DFT results

According to DFT (r2SCAN), rock-salt GaN has an E_form of -0.18 eV atom⁻¹. When GaN (P63mc) is measured, the formation enthalpy is -100 kJ/mol.

According to hybrid DFT (HSE06), Na₄P₄O₁₂·4H₂O [P1̄, triclinic] has a computed minimum direct band gap of 7.30 eV.

According to DFT (r2SCAN), Br6 K1 Rb2 Sb1 [Fm3̄m, cubic] has a mass per unit volume of 3.33 g cm⁻³, a formation energy with respect to competing phases of 66 meV atom⁻¹ and an E_coh per atom of 2.73 eV atom⁻¹.

At the DFT (r2SCAN) level, the (21-32) surface of ThMnCo4 [P-6m2] shows an E_surf of 1.97 J/m^2.

At the DFT (r2SCAN) level, the (11-2) surface of Na13Pb2 [P-1] shows an E_surf of 0.28 J/m^2.

At the hybrid DFT (HSE06) level, Hg3ZnTe4 [I-42m] shows a computed minimum direct band gap of 0.47 eV.

According to DFT (r2SCAN), Ni1 Sc2 Si1 [P2₁/m, monoclinic] has a mass per unit volume of 4.19 g cm⁻³, a formation energy with respect to competing phases of 33 meV atom⁻¹, an E_coh per atom of 5.05 eV atom⁻¹ and a total DOS at the Fermi energy of 0.19 per eV per atom.

According to DFT (r2SCAN), LaIr2Ge2 [P4/nmm] has a total magnetic moment per atom of 0.00 μB/atom.

At the DFT (r2SCAN) level, cubic Laves phase LaOs₂ shows a mass per unit volume of 14.99 g cm⁻³, a formation energy with respect to competing phases of 86 meV atom⁻¹, an E_coh per atom of 6.70 eV atom⁻¹ and a total DOS at the Fermi energy of 1.07 per eV per atom.

At the DFT (r2SCAN) level, Ag2 Al1 B1 Se4 [I4̄, tetragonal] shows a shear modulus μ of 18 GPa and an elastic modulus of 49 GPa.

At the r²SCAN+U level, Al3 Co1 O6 [R3, rhombohedral] shows a bulk modulus B of 259 GPa.

At the DFT (r2SCAN) level, the Mn5Si3-type Zr₅Si₃ (0001) surface [P6₃/mcm, hexagonal] shows an E_surf of 1.88 J/m^2.

According to r²SCAN+rVV10, AsSCl [P21/c] has a shear modulus μ of 8 GPa and an elastic modulus of 21 GPa.

At the DFT (r2SCAN) level, weberite-type Gd₃NbO₇ [Cmcm, orthorhombic] shows a mass per unit volume of 7.49 g cm⁻³, a formation energy with respect to competing phases of -4 meV atom⁻¹ and an E_coh per atom of 7.05 eV atom⁻¹.

According to DFT (r2SCAN), Ba1 Li1 O4 P1 [P6₃, hexagonal] has a total magnetic moment per atom of 0.00 μB/atom.

According to hybrid DFT (HSE06), K1 Mg1 P1 [P4/nmm, tetragonal] has a computed minimum direct band gap of 2.54 eV.